hcp Er: theory against experiment

### Lattice constant a
| source | value | notes |
|---|---|---|
| DFT (r2SCAN) | 3.553 Å | calculated |
| r²SCAN+D3 | 3.531 Å | calculated |
| DFT-PBE | 3.583 Å | calculated |
| r²SCAN0 | 3.568 Å | calculated |
| DFT-PBEsol | 3.517 Å | calculated |
| HSEsol | 3.533 Å | calculated |
| PBE+D3 | 3.534 Å | calculated |
| r²SCAN+rVV10 | 3.531 Å | calculated |
| vdW-DF2 | 3.623 Å | calculated |
| MS2 | 3.526 Å | calculated |
| DFT (LDA) | 3.444 Å | calculated |
| OFR2 | 3.549 Å | calculated |
| optB86b-vdW | 3.534 Å | calculated |
| B3LYP | 3.607 Å | calculated |
| experiment | 3.54 Å | hcp (A3) |
| experiment | 3.559 Å | - |
| experiment | 3.559 Å | hcp |
| experiment | 3.559 Å | hcp, 297 K |

### Bulk modulus
| source | value | notes |
|---|---|---|
| revTPSS | 46.5 GPa | calculated |
| DFT-PBEsol | 46.2 GPa | calculated |
| B3LYP | 42.6 GPa | calculated |
| r²SCAN+D3 | 45.4 GPa | calculated |
| BLYP | 42.6 GPa | calculated |
| DFT (LDA) | 47.8 GPa | calculated |
| OFR2 | 46.7 GPa | calculated |
| AM05 | 45.7 GPa | calculated |
| vdW-DF2 | 44.8 GPa | calculated |
| vdW-DF3-opt2 | 46.5 GPa | calculated |
| r²SCANh | 45.4 GPa | calculated |
| DFT-PBE | 44.4 GPa | calculated |
| DFT (r2SCAN) | 44.2 GPa | calculated |
| PET-OMat, Reuss's bound at 300 K, on a structure that the potential relaxed and DFT didn't | 37.1 GPa | calculated |
| experiment | 44 GPa | hcp, equation of state fit |
| experiment | 44.4 GPa | hcp, 300 K |
| experiment | 41.1 GPa | measurement temperature between 1 and 300 K |
| experiment | 45.6 GPa | hexagonal, single crystal, 298 K, adiabatic, from single-crystal elastic constants, Voigt average |

### Shear modulus
| source | value | notes |
|---|---|---|
| RPBE | 28.3 GPa | calculated |
| PBE+D3 | 31.3 GPa | calculated |
| BEEF-vdW | 30.2 GPa | calculated |
| DFT (r2SCAN) | 31.9 GPa | calculated |
| optB86b-vdW | 30.3 GPa | calculated |
| DFT-PBEsol | 30.8 GPa | calculated |
| revPBE | 28.7 GPa | calculated |
| OFR2 | 31.8 GPa | calculated |
| DFT-PBE | 29.8 GPa | calculated |
| MS2 | 32 GPa | calculated |
| DFT (LDA) | 29.3 GPa | calculated |
| vdW-DF3-opt2 | 30 GPa | calculated |
| revTPSS | 31.9 GPa | calculated |
| LAK | 32.8 GPa | calculated |
| experiment | 28.3 GPa | hexagonal |
| experiment | 29.6 GPa | hcp |
| experiment | 28.2 GPa | single crystal, Hill average of measured single-crystal constants |